1. In3 Ni1 Pd1 (P3m1), +1.5% uniaxial strain along [11-20]: DFT-r2SCAN density of states within about 0.2 eV of the Fermi level 0.288 states/eV per atom
2. B2 Fe1 Ni1 (Amm2), -1.5% biaxial strain in the (001) plane: TPSS magnetic moment 0.31 μB/atom
3. Co3 Mn3 Pt2 (P4mm): DFT-PBEsol (remark: not the ground state) density of states within about 0.2 eV of the Fermi level 0.986 states/eV per atom, spin polarisation near the Fermi level -31.69 %, largest spin moment on one atom 3.436 μB
4. LuNbO4 (Cmmm): SevenNet-l3i5 (machine-learned potential) volume 13.1 Å³/atom
5. S1 Se1 Sn1, 2D sheet, on the lattice of PtSSe: DFT-PBEsol ionization potential 5.83 eV
6. tetragonal HfO2, -0.5% uniaxial strain along [001]: HSE06@PBE computed band gap 6.47 eV [measured: unstrained HfO2 (phase not stated): band gap = 5.5 eV (approximate)]
7. Au3 Cu3 Sn2 (Amm2), -3% uniaxial strain along [010]: PET-OMat-S (machine-learned potential) energy relative to the unstrained cell 1.991 meV/atom, uniaxial stress, positive in tension -1.091 GPa
8. O4 Si1 Ti1 (Cmmm), on the lattice of SnSiO4: MACE-MPA-0 (machine-learned potential) shear modulus (Hill average) 108.2 GPa, Young's modulus (Hill average) 259.7 GPa, Poisson's ratio (Hill average) 0.200, longitudinal speed of sound in a polycrystal 8.724 km/s, transverse speed of sound in a polycrystal 5.342 km/s, elastic Debye temperature 809.2 K
9. spinel CdGa2O4 (Fd-3m): SCAN (remark: doubtful: it includes the strain energy of another functional's geometry) formation energy -1.86 eV/atom [measured: formation enthalpy = -1356 kJ/mol (298 K, Kubaschewski's thermochemical tables)]
10. As2 Ga3 P1 (P3m1): DFT-PBE hole mass (harmonic mean over directions) 0.089 m_e, shear modulus (Hill average) 43.92 GPa, Young's modulus (Hill average) 108.2 GPa, elastic constant C11 132.5 GPa, elastic constant C12 38.12 GPa
11. hcp Ru (P63/mmc): DFT-PBEsol density of states within about 0.2 eV of the Fermi level 0.791 states/eV per atom, mean Fermi velocity 6.595 10⁵ m/s, melting point 2751 K [measured: melting point = 2310 °C (cph)]
12. stannite Cu2MnSnS4, -1.5% uniaxial strain along [100]: DFT-PBE magnetic moment 0.61 μB/atom [measured: unstrained Cu2MnSnS4 (I-42m): saturation moment per atom = 0.5875 μB (in a saturating field, 1.4 K, vibrating-sample magnetometry)]
13. Al8P2As3Sb3 (P3m1), +1.2% uniaxial strain along [0001]: DFT-r2SCAN mean transverse strain -0.224 %
14. Rh1 Ru1 (R-3m), -2.25% biaxial strain in the (11-20) plane: revTPSS (remark: doubtful: the average over energy may be far from the value at the Fermi level itself, and can even change the other way) density of states within about 0.2 eV of the Fermi level 0.986 states/eV per atom
15. TiO2(B) (C2/m): SevenNet-l3i5 (machine-learned potential) formation energy -3.06 eV/atom [measured: TiO2 (tetragonal (γ)): formation enthalpy = -944 kJ/mol (298 K)]
16. α-GeTe (R3m), +1.5% biaxial strain in the (0001) plane: DFT-PBE computed smallest direct gap 0.505 eV